First-principles data

At the GW (G0W0@r2SCAN) level, Tm2S3 (space group Ia-3) (start: r²SCAN) (remark: 4f levels left out) shows a computed band gap of 3.87 eV. Experiment gives Tm2S3 (cubic) a band gap of 2.43 eV.

At the r²SCAN level, Co2Ni3In (space group P21/m) (remark: the magnetic order is undecided) shows a largest atomic moment of 2.02 μB, a magnetisation of 0.79 T, a size of the spin polarisation at Fermi level of 45 % and a lead of parallel spins over the best other order of 0.0 meV per magnetic atom.

According to r²SCAN, Ir2O3F (space group Amm2) has a density of 11.19 g/cm³, an energy above competing phases of 133 meV/atom, a cohesive energy of 4.87 eV/atom and a states at Fermi level of 0.43 per eV per atom.

At the PBEsol level, ZrNiCu2 (space group Cm) shows a density of 8.50 g/cm³ and a states at Fermi level of 0.65 per eV per atom.

At the r²SCAN level, Cr3Co2SiC (space group Fd-3m) shows a computed band gap of 0.00 eV.

At the HSE06 level, Mn2BeAs2 (space group P42/nmc) shows a computed least direct gap of 0.79 eV.

According to r²SCAN, BiGaO3 (space group Pnma) has a volume of 11.7 Å³/atom.

At the r2SCAN+DMFT at 600 K with a fixed double counting, paramagnetic level, Fe7Co8In (space group Pm-3m) (double counting: fixed, bands: r2scan, kelvin: 600) shows a paramagnet's gap by DMFT of 0.0 eV, a paramagnet's largest lasting local moment along one axis by DMFT of 2.48 μB and a largest instantaneous local moment along one axis by DMFT of 2.72 μB.

According to r²SCAN, La10ThCoNiSb11 (space group P1) has a volume of 32.5 Å³/atom.

At the r2SCAN+DMFT at 600 K level, Hf4VO8 (space group Pmmn) (double counting: following, bands: r2scan, kelvin: 600) shows a magnetic ions' share of the states at the poorer edge of the gap by DMFT, taken as 0 if there is no gap or a wide band sets it of 0.00 %.

According to r²SCAN, ZnSiN2 (space group P41212) has a computed band gap of 3.35 eV.

According to r²SCAN, Cr2SnGe (space group I4/mmm) has a density of 6.87 g/cm³, an energy above competing phases of 163 meV/atom, a cohesive energy of 3.37 eV/atom and a states at Fermi level of 0.47 per eV per atom.

At the the RPA on formation and cohesion (on r2SCAN's orbitals) level, YSc(BO3)2 (space group R-3) shows a formation energy by the RPA of -3.35 eV per atom and a cohesive energy by the RPA of 6.77 eV per atom.

At the r2SCAN+rVV10 level, BiTi2O6 (space group P-62m) shows a largest atomic moment of 0.15 μB, a magnetisation of 0.09 T, a size of the spin polarisation at Fermi level of 82 % and a lead of parallel spins over the best other order of 8 meV per magnetic atom.

According to PBEsol+DMFT at 600 K with a fixed double counting, paramagnetic, LiMgCr6GaC3 (space group P2/m) has a paramagnet's gap by DMFT of 0.0 eV, a mass enhancement by DMFT of 1.44, an electronic heat capacity coefficient γ by DMFT, per formula unit of 27.5 mJ/(mol K²), a largest instantaneous local moment along one axis by DMFT of 2.07 μB and a paramagnet's largest lasting local moment along one axis by DMFT of 0.57 μB.

At the PBEsol level, the (101) surface of ScCoPd2 (space group P4/mmm) shows a work function of 4.13 eV.

According to r2SCAN+U, Mn3FeV2F12 (space group Cmm2) has a computed band gap of 1.95 eV.

According to r2SCAN+U, Ga2CrO5 (space group C2/m) (remark: the magnetic order is undecided) has a largest atomic moment of 1.93 μB, a magnetisation of 0.30 T, a size of the spin polarisation at Fermi level of 100 % and a lead of parallel spins over the best other order of 0.0 meV per magnetic atom.

At the r²SCAN level, V3In2Sn5 (space group Amm2) (ISPIN = 1) shows a volume of 24.6 Å³/atom.

According to r²SCAN, LaZnO2 (space group P21/m) has a net moment of 0.00 μB/atom.

According to r2SCAN+rVV10, PtIn2Te5 (space group C2/m) has a density of 7.56 g/cm³, an energy above competing phases of 102 meV/atom, a cohesive energy of 3.31 eV/atom and a states at Fermi level of 0.32 per eV per atom.

According to r²SCAN, the (001) surface of SrP3 (space group C2/m) has an ionization energy of 2.30 eV.

According to r2SCAN+U+rVV10, Bi3NiO6 (space group P-1) has a density of 8.81 g/cm³ and an energy above competing phases of 39 meV/atom.

According to r2SCAN+rVV10, chalcopyrite ZnGeSb2(110) has an ionization energy of 4.75 eV.

According to the learned potential PET-MAD, at its own relaxed structure and not DFT's, TiGa2 (space group I4/mmm) has a volume in a learned potential, at its own relaxed structure of 15.79 Å³ per atom, a formation energy in a learned potential, at its own relaxed structures of -0.234 eV per atom and an energy above rivals in a learned potential, at its own relaxed structures of 264 meV per atom.

According to r2SCAN+U, La3Cu2GaO9 (space group P-3c1) has a net moment of 0.00 μB/atom.

At the r²SCAN level, ThCo4Si (space group P-6m2) shows an energy of formation of -0.22 eV/atom.

According to r²SCAN, Ti2Zn3Sn (space group P63/mmc) has a volume of 16.3 Å³/atom.

According to r²SCAN, a (10-14) slab of magnesite (magnesium carbonate) has a surface energy of 0.63 J/m2.

At the r2SCAN+U level, Li3MnO2F2 (space group Cc) shows a largest altermagnetic splitting of 0.76 eV, a mean altermagnetic splitting of 0.301 eV and a lead of the best altermagnetic order over the best other of 9.3 meV per magnetic atom.

At the r²SCAN level, Au2GeMoO6 (space group P-4) shows an energy of formation of -1.27 eV/atom.

At the r²SCAN level, Mn3Ge (space group Pm-3n) shows a bulk modulus of 79 GPa. When Mn3Ge (hexagonal, P63/mmc) is measured, the bulk modulus is 66 GPa (resonant ultrasound spectroscopy).